With r²SCAN, we obtain for cubic Li-Lu-Os compound LiLu₂Os [Fm3̄m, no. 225] a V/N of 19.2 A^3/atom.
When Pd3Ti (Pm-3m) is measured, the volume is 13.94 Å³/atom (diffraction). Calculations on L12 Pd₃Ti with r²SCAN yield a V/N of 14.8 A^3/atom.
With r²SCAN, we obtain for monoclinic Lu₃La₃Se₇S₂ [P2₁/m, no. 11] a V/N of 26.4 A^3/atom.
With r²SCAN, we obtain for tetragonal praseodymium iridium germanide (PrIrGe) [P4/nmm, no. 129] a V/N of 21.5 A^3/atom.
Calculations on tetragonal Lu₂O₆S [I4̄2m, no. 121] with r²SCAN yield a V/N of 12.0 A^3/atom.
Calculations on triclinic copper gallium sulfide (Cu₆Ga₄S₉) [P1, no. 1] with LDA yield a V/N of 17.1 A^3/atom.
With r²SCAN, we obtain for rhombohedral scandium gallium oxide (ScGa₃O₆) [R3, no. 146] a V/N of 10.1 A^3/atom.
Calculations on rhombohedral barium rhodium iodide (Ba₂RhI₂) [R3̄m, no. 166] with vdW-DF3-opt2 yield a V/N of 39.1 A^3/atom.